First-principles data

Q: What does DFT-r2SCAN give for Fe8AuB8 (Pmmn)?
A: The bulk elastic modulus is 233 GPa.

Q: What does r2SCAN+rVV10 give for the GaAl₂Sb₃ (010) surface (Cc)?
A: The γ_surf is 0.7 J m-2.

Task: estimate the DFT-r2SCAN result for the (110) surface of NaTl3Cr2V2Cl12 (P1).
Answer: γ_surf 0.1 J m-2

Q: What does r2SCAN+rVV10 give for Hf₈Tl₃Pb₃B₄Bi₂ (Pmm2) (spin polarisation off)?
A: The average volume per atom is 21 Å3/atom.

Task: estimate the r2SCAN+rVV10 result for KCdCl₃ (Pnma).
Answer: E_form -1.8 eV per atom
In experiments on KCdCl3 (Pnma), the formation enthalpy is -1.751 eV/atom (298 K, quoted from Glushko's handbook).

Task: estimate the DFT-r2SCAN result for a neutral O-site vacancy (V(O)) in Li₂Si₂O₅ (Pbcn) (O-rich regime).
Answer: formation energy E_f 5.7 eV

Task: estimate the r2SCAN+rVV10 result for the K₃SbO₄ (1̄11) surface (P1̄).
Answer: γ_surf 0.6 J m-2

Task: estimate the r2SCAN+rVV10 result for NaLi13Cu7Sn7 (R3m).
Answer: net magnetization 0.0 μB/atom

Task: estimate the DFT-r2SCAN result for Sc3TaC2 (R-3m).
Answer: average volume per atom 16 Å3/atom

Q: What does DFT-r2SCAN give for InSnBr₄ (C2/m)?
A: The bulk elastic modulus is 9 GPa.

Task: estimate the DFT-HSE06 result for NaAg₂Al₃F₁₂ (Cmcm).
Answer: net magnetization 0.0 μB/atom

Q: What does DFT-r2SCAN give for Ni₉Si₂As (P4/mmm)?
A: The net magnetization is 0.0 μB/atom.

Q: What does DFT-r2SCAN give for the (11-20) surface of Ca4HfO6 (R-3c)?
A: The γ_surf is 0.9 J m-2.

Q: What does DFT-r2SCAN give for CoCu₆Sn₆Sb₂ (P3̄m1)?
A: The bulk elastic modulus is 77 GPa.

Q: What does r2SCAN+rVV10 give for the SnGe₅ (21̄0) surface (P1̄)?
A: The γ_surf is 1.1 J m-2.

Task: estimate the DFT-r2SCAN result for the MnFe₆Co₄Al (101) surface (P4/nmm).
Answer: E_vac − E_F 4.4 eV

Task: estimate the DFT-r2SCAN result for the (001) surface of Ti3CN2 (I4/mmm) (slab: large).
Answer: r²SCAN adsorption energy of H 0.55 eV

Q: What does DFT-HSE06 give for Mg₃HgB₆O₁₃ (R3m)?
A: The computed lowest direct bandgap is 4.83 eV.

Task: estimate the DFT-r2SCAN result for Na2O (Pnma).
Answer: net magnetization 0.0 μB/atom

Q: What does DFT-r2SCAN give for Bi₂Zr₅O₁₃ (P2₁/c)?
A: The energy above the lowest-energy combination of other phases is 33 meV atom⁻¹.

Task: estimate the a learned potential (on structures that it relaxed and DFT didn't) result for Li₅ScF₈ (P4₃32) (ion: Li, by: vacancy, directions: 3).
Answer: ML-potential V_Li diffusion barrier E_mig for transport in all three directions 0.22 eV

Task: estimate the r2SCAN+U result for PdTa₁₂Mo₁₁O₄₈ (Fmm2).
Answer: average volume per atom 12 Å3/atom

Task: estimate the DFT-r2SCAN result for MgAl₂SiN₄ (Pmn2₁).
Answer: average volume per atom 10 Å3/atom

Task: estimate the r2SCAN+U result for Ca₃NiMnO₆ (R3̄c).
Answer: E_form -2.6 eV per atom